Simulation summary

crystal & symmetry & measured & method & volume per atom [Å³/atom] \\
\hline
CaNiF$_{5}$ & C2/c, #15 & - & r2SCAN+U & 13.6 \\
Ti2W4Ni3B6 & Immm & - & r2SCAN & 10.2 \\
MnTiBr$_{5}$ & C2/m, #12 & - & r2SCAN+U+rVV10 & 27.9 \\
iron(II) oxide (FeO) & C2/c, #15 & FeO (R-3m): volume = 10.07 Å³/atom (8 K, diffraction) & r2SCAN+U & 10.3 \\
CuZnGaS$_{3}$ & C222$_{1}$, #20 & - & r2SCAN & 18.9 \\
Cs$_{4}$MnS$_{5}$ & P-1, #2 & - & r2SCAN & 33.8 \\
Sr$_{3}$TeS$_{2}$ & P6$_{3}$/mmc, #194 & - & r2SCAN & 30.8 \\
LiBa$_{3}$Bi$_{2}$ & I4/mmm, #139 & - & PBE & 39.1 \\